rigid-ion Morse (force field) gives MgZn4O5 (I-4m2) (-3% biaxial strain in the (100) plane) an E_strained − E_unstrained of 13.33 meV atom⁻¹ and a half-trace of the in-plane stress tensor (compression negative) of -5.814 GPa.

WC predicts that trigonal CaCd2As2 (P-3m1) (+1.5% (0001) biaxial strain) has a minimum optical phonon frequency ω_min at the Γ point (imaginary modes negative) of 65.45 cm^-1.

When unstrained SiO2 (P3121) is measured, the volume is 12.56 Å³/atom (diffraction). Tersoff (force field) predicts that hexagonal silicon dioxide (P6322) (+0.75% (11-20) biaxial strain) has a mean atomic volume of 16.5 Å³/atom.

PBEsol+D3(BJ) predicts that CuSn3O4 (P4mm) (+0.8% biaxial strain in the (001) plane) has an electronic DOS in a window of about ±0.2 eV centered on the Fermi energy of 0.219 states/eV per atom.

When CdSe (P63mc) is measured, the volume is 28.05 Å³/atom (diffraction). PBEsol gives wurtzite CdSe (P63mc) a mean atomic volume of 28.0 Å³/atom.

SevenNet-l3i5 (machine-learned potential) gives double perovskite cesium silver indium bromide (Fm-3m) (at 1.5 GPa) a mean atomic volume of 33.4 Å³/atom.

PBE predicts that ZrSi3O8 (C2) has an electron effective mass m* of 0.73 m0.

PET-OMAD-S (machine-learned potential) predicts that B2 IrAl has a bulk modulus B0 of 227 GPa.

PBE gives rhombohedral ReSSe (R3m) (remark: doubtful: it includes the strain energy of another functional's geometry) a formation enthalpy of -0.17 eV/atom.

MACE-MPA-0 (machine-learned potential) predicts that tetragonal Sr3Ti2RuO9 (P4/mmm) has a formation enthalpy of -2.83 eV/atom.

GW (G₀W₀@PBE) gives trigonal Ga2AlP2As (P3m1) (at 6 GPa) a calculated E_gap of 1.97 eV.

PBE gives monoclinic CuGaSiO4 (Cc) a formation enthalpy of -1.74 eV/atom.

When unstrained Pt3In2 (P63/mmc) is measured, the band gap is 0 eV (a metal, no gap). LAK gives hexagonal Pt3In2 (P63/mmc) (uniaxially strained by -1.5% along [0001]) a calculated E_gap of 0.00 eV.

PBEsol predicts that monoclinic Mg2CdCaS4 (Cm) has a mean atomic volume of 24.9 Å³/atom.

PBE predicts that a two-dimensional structure of NbWMo2S5Se3 (-2% in-plane biaxial strain) has a mean NN distance of 2.440 angstrom, a thickness excluding van der Waals radii of 3.527 angstrom, a shortest Mo–X distance (X in the first shell) of 2.404 angstrom and a d_max from Mo to its first coordination shell of 2.556 angstrom.

In experiments on PbF2 (CaF2 type, Fm-3m), the band gap is 5.0 eV (approximate). PBE predicts that orthorhombic lead(II) fluoride (P212121) has a calculated Eg^dir of 4.365 eV.